According to revPBE+D3(BJ), Zn substituting for Ga in GaAlAsSb (Pmm2) (1 in 8) has a calculated largest eigenvalue gap in the neighborhood of the Fermi level of 0.269 eV and a calculated E_gap (HOMO-LUMO) of 0.000 eV.

According to DFT-HSE06, a neutral native oxygen interstitial in ordered Hf₀.₅Zr₀.₅O₂ (I4₁/a) (simulation box of 24 atoms) has a calculated largest eigenvalue gap in the neighborhood of the Fermi level of 5.825 eV and a calculated E_gap (HOMO-LUMO) of 5.825 eV.

At the DFT-PBE level, a neutral nitrogen-site vacancy in cubic aluminum nitride (F4̄3m) (simulation box of 54 atoms) shows a calculated largest eigenvalue gap in the neighborhood of the Fermi level of 2.639 eV and a calculated E_gap (HOMO-LUMO) of 0.000 eV. Experiment gives undoped AlN (zincblende, F-43m) a band gap of 5.34 eV.

At the DFT-HSE06 level, Y₂CdP₂Br₂ (R3m) shows a calculated largest eigenvalue gap in the neighborhood of the Fermi level of 1.188 eV and a calculated E_gap (HOMO-LUMO) of 1.188 eV.

According to DFT-PBEsol, a nitrogen atom occupying an oxygen lattice site in YAlO₃ (yttrium orthoaluminate) (R3̄c) (8.33% N-doped) has a calculated largest eigenvalue gap in the neighborhood of the Fermi level of 3.793 eV and a calculated E_gap (HOMO-LUMO) of 0.000 eV.

According to PBE0@PBE, neutral tin on the germanium site in ordered Sn₀.₅Ge₀.₅O₂ (I4̄m2) (simulation box of 30 atoms) has a calculated largest eigenvalue gap in the neighborhood of the Fermi level of 3.627 eV and a calculated E_gap (HOMO-LUMO) of 3.627 eV.

According to DFT-PBE, Ga4P3As (Cm) has a calculated largest eigenvalue gap in the neighborhood of the Fermi level of 1.139 eV and a calculated E_gap (HOMO-LUMO) of 1.139 eV. In the lab, GaP0.75As0.25 (alloy, F-43m) shows a band gap of 2.12 eV (300 K, indirect, single-crystal epitaxial film, optical measurement).

At the DFT-PBE level, a neutral oxygen-site vacancy (site 6 of 6) in Zn₃InAlO₆ (R3m) (simulation box of 33 atoms) shows a calculated largest eigenvalue gap in the neighborhood of the Fermi level of 1.187 eV and a calculated E_gap (HOMO-LUMO) of 1.187 eV.

At the HSE06@PBE level, β-aluminum hydride shows a calculated largest eigenvalue gap in the neighborhood of the Fermi level of 4.142 eV and a calculated E_gap (HOMO-LUMO) of 4.142 eV. Measurements on AlH3 (R-3c) find an optical gap of 3.72 eV (powder, UV-vis diffuse reflectance absorption edge).

According to PBE+D3(BJ), a cadmium atom occupying a gallium lattice site in ordered In₀.₇₅Ga₀.₂₅Se (Cm) (doped at 1 in 4, biaxially strained by +1% in the (101̄0) plane) has a calculated largest eigenvalue gap in the neighborhood of the Fermi level of 0.246 eV and a calculated E_gap (HOMO-LUMO) of 0.000 eV.

According to DFT-r2SCAN, InGaAl₂O₆ (R3) has a calculated largest eigenvalue gap in the neighborhood of the Fermi level of 3.538 eV and a calculated E_gap (HOMO-LUMO) of 3.538 eV.

According to DFT-PBEsol, neutral lithium at an interstitial site in Al₃P₂As (Imm2) (simulation box of 30 atoms) has a calculated largest eigenvalue gap in the neighborhood of the Fermi level of 1.278 eV and a calculated E_gap (HOMO-LUMO) of 0.000 eV.

At the DFT-PBE level, TiSiC2 (P3m1) shows a calculated largest eigenvalue gap in the neighborhood of the Fermi level of 0.744 eV and a calculated E_gap (HOMO-LUMO) of 0.744 eV.

At the DFT-PBE level, SnPtS₃Se (P3m1) (with -0.8% equibiaxial strain parallel to (0001) in the ordered crystal's frame) shows a calculated largest eigenvalue gap in the neighborhood of the Fermi level of 0.596 eV and a calculated E_gap (HOMO-LUMO) of 0.596 eV.

At the DFT-PBE level, ordered Si₀.₅Ge₀.₅ (P3̄m1) shows a calculated largest eigenvalue gap in the neighborhood of the Fermi level of 0.209 eV and a calculated E_gap (HOMO-LUMO) of 0.209 eV. Measurements on Si0.5Ge0.5 (alloy, amorphous) find an optical gap of 1.45 eV (film, hydrogenated a-Si,Ge:H, about 50 at.% Ge, glow discharge, Tauc plot).

At the DFT-PBE level, ordered ZnSe₀.₅Te₀.₅ (P4̄m2) shows a calculated largest eigenvalue gap in the neighborhood of the Fermi level of 1.030 eV and a calculated E_gap (HOMO-LUMO) of 1.030 eV. Measurements on ZnSe0.5Te0.5 (alloy, F-43m) find a band gap of 2.12 eV.